Task: estimate the r2SCAN+rVV10 result for C6H8Br2Cl4N4Pd (space group C2/c, #15).
Answer: volume per atom 15 Å^3/atom
Measurements on it find a volume of 15.63 Å³/atom (295 K, diffraction).

Task: estimate the r2SCAN+rVV10 result for C8H7Cl2NO (space group P2_1/c, #14).
Answer: volume per atom 11 Å^3/atom

Task: estimate the r2SCAN+rVV10 result for potassium cerium uranium selenide (K3CeU3Se8) (space group R-3m, #166).
Answer: volume per atom 32 Å^3/atom

Q: What does r2SCAN+U give for CeV3(BO3)4 (space group R32, #155)?
A: The volume per atom is 10 Å^3/atom.

Task: estimate the r2SCAN meta-GGA result for niobium iron ruthenium antimonide (Nb2FeRuSb2) (space group Pm, #6).
Answer: volume per atom 18 Å^3/atom

Task: estimate the r2SCAN meta-GGA result for the Sc-Hf compound ScHf3 (space group Imm2, #44).
Answer: volume per atom 23 Å^3/atom

Task: estimate the r2SCAN meta-GGA result for lanthanum scandium oxide (LaSc2O4) (space group Cmcm, #63).
Answer: volume per atom 13 Å^3/atom

Task: estimate the r2SCAN+U result for copper manganese chloride (Cu3Mn5Cl16) (space group Cm, #8).
Answer: volume per atom 22 Å^3/atom

Q: What does r2SCAN meta-GGA give for praseodymium rhodium boride (PrRh4B4) (space group P4_2/nmc, #137)?
A: The volume per atom is 12 Å^3/atom.

Task: estimate the r2SCAN+rVV10 result for C5H3CuIN3S (space group P2_1/c, #14).
Answer: volume per atom 15 Å^3/atom
When it is measured, the volume is 15.58 Å³/atom (293 K, diffraction).

Q: What does r2SCAN+rVV10 give for Ra2SiPo2S2 (space group P21/m)?
A: The volume per atom is 34 Å^3/atom.

Task: estimate the r2SCAN+U result for rubidium iron oxide (Rb7Fe2O8) (space group P2_1/c, #14).
Answer: volume per atom 20 Å^3/atom

Task: estimate the r2SCAN meta-GGA result for PtBiSb (space group P213).
Answer: volume per atom 24 Å^3/atom

Task: estimate the r2SCAN+U result for bismuth cobalt rhodium oxide (Bi2CoRhO6) (space group P2_1/c, #14).
Answer: volume per atom 12 Å^3/atom

Task: estimate the r2SCAN meta-GGA result for Ni2CoSb (space group P4/mmm).
Answer: volume per atom 13 Å^3/atom

Task: estimate the r2SCAN meta-GGA result for Y4GaSbN (space group Cmcm).
Answer: volume per atom 24 Å^3/atom